Calculated properties

Compound & Symmetry & experiment & Method & Volume per atom [Å³/atom] \\
\hline
BaMgRu2O8 & P-3 & - & r²SCAN & 15.5 \\
Fr2Pd3NpS6 & No. 69 & - & r2SCAN+rVV10 & 26.6 \\
Hf5NbSi4 & No. 83 & - & r²SCAN & 17.6 \\
Fr5AgSb2 & R-3m & - & r2SCAN+rVV10 & 47.0 \\
IrZn7 & Fm-3m & - & r²SCAN & 13.8 \\
C8H9NO4S & No. 2 & volume 10.38 Å³/atom (296 K, diffraction) & r2SCAN+rVV10 & 9.7 \\
LaAs3S6 & No. 11 & - & r2SCAN+rVV10 & 23.3 \\
Sc6VTe2 & No. 189 & - & r²SCAN & 22.9 \\
Ba4NbAs4 & No. 137 & - & r2SCAN+rVV10 & 34.2 \\
Sc2CoCu & No. 123 & - & r²SCAN & 16.3 \\
CePdGe & Pnma & - & r²SCAN & 21.0 \\
ScAgSn & No. 189 & volume 20.94 Å³/atom (293 K, diffraction) & r²SCAN & 21.3 \\
Bi2CuMnS5 & No. 36 & - & r²SCAN & 22.1 \\
BaMg8Al4 & No. 139 & - & r²SCAN & 22.4 \\
Sc4GaSnC2 & No. 187 & - & r²SCAN & 17.7 \\
ScMoAl2 & No. 71 & - & r²SCAN & 16.6 \\
CsScGeSe3 & No. 11 & - & r2SCAN+rVV10 & 29.8 \\
CuTiTe2 & No. 11 & - & r²SCAN & 23.5 \\
Y(OH)Se & No. 11 & - & r²SCAN & 16.8 \\
Co2ZnGe & No. 123 & - & r²SCAN & 11.6 \\
AgAuZn & No. 8 & - & r²SCAN & 16.2 \\
La2GaSi2 & No. 71 & - & r²SCAN & 23.7 \\
(C6H8N2)(C6Br2F4) & No. 2 & volume 12.06 Å³/atom (106 K, diffraction) & r2SCAN+rVV10 & 11.5 \\
Ca6Si2ON & No. 225 & - & r²SCAN & 21.2 \\